Calculations on ErCoC (P42/mmc) (ε_[100] = -1.6%, uniaxial) with PBEsol+U+SOC yield a net spin moment of 1.02 Bohr magnetons per atom.
Calculations on HfTi5Sn2O (Cm) with GGA-PBEsol yield a heat of formation of -0.92 eV per atom.
Calculations on PaRu2In (Fm-3m) ((001)-plane biaxial strain: +1.6%) with GGA-PBEsol (remark: without LO-TO splitting) yield a highest Γ-point phonon frequency of 168 cm-1.
With HSE06+D3, we obtain for GeH3Cl (Cmc21) ((001)-plane biaxial strain: +2%) a unit-cell parameter a of 7.377 Å, a cell parameter along the b axis of 5.708 Å, a lattice parameter c of 8.293 Å, a mass density of 2.114 g cm⁻³, a ⟨d_NN⟩ of 1.652 Å and a distance from hydrogen to the closest atom in its first coordination shell of 1.515 Å.
Calculations on Hf2Ni2Au (P4/mbm) (-2% biaxial strain in the (100) plane) with HSE yield a cell volume per atom of 15.5 A^3/atom.
Calculations on Fe7Pt (Pmmm) with GGA-PBEsol yield a net spin moment of 2.26 Bohr magnetons per atom.
Calculations on HfVSe2Te2 (P-3m1) with rev-vdW-DF2 yield a cell volume per atom of 24.3 A^3/atom.
With r2SCAN+D3(BJ), we obtain for trigonal Se (P3121) (+3% uniaxial strain along [11-20]) a theoretical smallest direct gap of 1.324 eV. In experiments on unstrained Se (P3221), the smallest direct gap is 1.95 eV (at an unstated temperature).
With HSE, we obtain for Y4Co4Ga (C2/m) (remark: doubtful: it relaxed to a cell whose proportions differ from the given one's by over 8%) a cell volume per atom of 18.8 A^3/atom.
With PET-OMAD-S (machine-learned potential), we obtain for SrCuSn (P63/mmc) a cell volume per atom of 26.3 A^3/atom.
With vdW-DF3-opt2, we obtain for Hg2CdSeTe2 (P3m1) a cell volume per atom of 33.6 A^3/atom.
Calculations on YScTl2Te4 (P2/m) with r²SCAN yield a reciprocal of the direction-averaged inverse hole effective mass of 0.206 m₀, an arithmetic mean of the Voigt and Reuss shear moduli of 21.30 GPa, an isotropic Young's modulus in the Voigt–Reuss–Hill (VRH) scheme of 53.11 GPa, a Poisson's ratio ν_H in the Hill approximation of 0.247 and an aggregate compressional wave velocity V_P of 3.115 km/s.
With LDA, we obtain for InGa2Sb3As6 (P3m1) a density of electronic states g(E) within roughly 0.4 eV on either side of the Fermi level of 0.322 states/eV per atom.
With HSE, we obtain for a sheet of AmOBr a highest spin moment of any atom of 5.406 μ_B.
With GGA-PBEsol, we obtain for MgBeMn2Te4 (Cm) (ε_[010] = +3%, uniaxial) a unit-cell parameter a of 7.221 Å, a cell parameter along the b axis of 4.408 Å, a lattice parameter c of 14.54 Å, a mass density of 4.775 g cm⁻³, a ⟨d_NN⟩ of 2.588 Å and a distance from magnesium to the closest atom in its first coordination shell of 2.726 Å.
Calculations on Ru5Au (P4/mmm) with MS0 yield a cell volume per atom of 14.0 A^3/atom.
With r²SCAN, we obtain for BaTiSe3 (P3m1) (lattice parameters set to BaTiS3 values) an electron effective mass m* of 0.80 m₀.
With N12, we obtain for SrAu2Zn2 (P4/nmm) a density of electronic states g(E) within roughly 0.2 eV on either side of the Fermi level of 0.446 states/eV per atom.
Calculations on Pt5GaAs (P4/mmm) (+3% shear, axes [100] and [001]) with PET-OMat-S (machine-learned potential) yield a strain-induced change in total energy of 2.864 meV per atom and a shear component of the stress tensor of 1.886 GPa.
Calculations on YSc2InN4 (Pmmm) with optB88-vdW (remark: doubtful) yield a reciprocal of the direction-averaged inverse hole effective mass of 0.593 m₀.
With PET-OMat-S (machine-learned potential), we obtain for Co3GeSi (Cmcm) (-2.4% biaxial strain in the (001) plane) a cell volume per atom of 11.7 A^3/atom.
With AM05, we obtain for AlHf2NbO8 (I-4m2) an electron effective mass m* of 1.16 m₀.
Calculations on SrRu2SiP (I4mm) with GGA-PBEsol yield a theoretical bandgap energy of 0.00 eV.
With GGA-PBEsol, we obtain for Ba2TlSbO6 (Fm-3m) a cell volume per atom of 14.9 A^3/atom.